CsK3Pb4O6 in R3, No. 146; PBEsol; effective mass of electrons 0.49 m0
SrPbSO6 in P312; MACE-MPA-0+D3(BJ) (machine-learned potential) (remark: without LO-TO splitting); maximum zone-center phonon frequency (no LO-TO splitting) 657 cm-1
SiH3Br in Cmc2_1, No. 36, 4 GPa; MS0; calculated band gap 4.96 eV
Li5PS in P4/mmm; HSE06; calculated band gap 2.13 eV
PNO2Br6 in C2/m, No. 12; LDA; formation energy -0.40 eV/atom
YRhTe in F-43m, No. 216; PET-OMAD-S (machine-learned potential); volume per atom 22.3 Å³ per atom
Ti2HfSb in P4/mmm, No. 123; LDA; density of states N(E) averaged over approximately E_F ± 0.2 eV 1.118 states/eV per atom; average Fermi velocity 2.388 10⁵ m/s
La2RuGe in Amm2, No. 38; PET-OMat-S (machine-learned potential); polycrystalline shear modulus in the Voigt-Reuss-Hill approximation 22.50 GPa; Hill-averaged Young's modulus 60.40 GPa; ν_H 0.342; polycrystalline longitudinal sound velocity 3.583 km/s; transverse wave speed c_T in a polycrystalline solid 1.754 km/s; Θ_D (elastic) 198.9 K
Rb2K3AuO2Te in Pmm2, No. 25; HSE06 (remark: doubtful); effective mass of electrons 0.87 m0
Zn5S4Se in I-4, No. 82; Stillinger-Weber (force field); single-crystal elastic constant C44 31.28 GPa; ν_H 0.339; polycrystalline longitudinal sound velocity 5.201 km/s; transverse wave speed c_T in a polycrystalline solid 2.569 km/s; Θ_D (elastic) 313.3 K
WMo5Al2 in P-4m2, No. 115; SevenNet-0 (machine-learned potential); polycrystalline shear modulus in the Voigt-Reuss-Hill approximation 92.07 GPa; Hill-averaged Young's modulus 245.7 GPa; single-crystal elastic constant C11 404.7 GPa; single-crystal elastic constant C12 162.4 GPa; single-crystal elastic constant C13 166.1 GPa; single-crystal elastic constant C33 427.9 GPa
Sr2P2O7 in C2/m, No. 12, +3.38% [001]/[010] shear strain; DSH; calculated lowest direct band-gap energy E_dir 9.549 eV
NaLi3Be2TeS3 in Cm; optB88-vdW (remark: doubtful: it includes the strain energy of another functional's geometry); formation energy -1.17 eV/atom
HfMoB4 in Immm, No. 71; BEEF-vdW; volume per atom 9.3 Å³ per atom
AgAlS2 in P-4m2, No. 115; PBEsol; volume per atom 20.7 Å³ per atom [expt.: AgAlS2 (P3m1): volume = 18.14 Å³/atom (diffraction)]
ScZrNiZn in P4mm; PET-OMat-S (machine-learned potential); highest Γ-point phonon frequency of the simulation cell 245.5 cm-1
IrPtSn4 in P4/mmm; SCAN; density of states N(E) averaged over approximately E_F ± 0.2 eV 0.233 states/eV per atom
Pd2InF8 in C2/m, No. 12, uniaxial strain ∥ [010]: +1%; r2SCAN (remark: without LO-TO splitting); maximum zone-center phonon frequency (no LO-TO splitting) 595 cm-1
KLi2Sb in R-3m, No. 166; r2SCAN0; calculated lowest direct band-gap energy E_dir 2.049 eV
Al2Ga2SnAs2Se in C2; r2SCAN0; volume per atom 24.4 Å³ per atom
NaRbO2 in Imm2, No. 44; HSE06+BSE; binding energy of the lowest Q = 0 exciton 2.136 eV
NaAgFeBr4 in P2/m, No. 10; LDA; density of states N(E) averaged over approximately E_F ± 0.4 eV 0.579 states/eV per atom; spin polarization ratio near the Fermi energy -99.94 %; maximum local spin moment 3.458 Bohr magnetons
GaBP2 in P3m1, No. 156; optB88-vdW; formation energy -0.17 eV/atom
MgSiO3 in R32, No. 155; r2SCAN+D3(BJ)-ATM; volume per atom 8.6 Å³ per atom [expt.: MgSiO3 (Pbca): volume = 10.41 Å³/atom (diffraction)]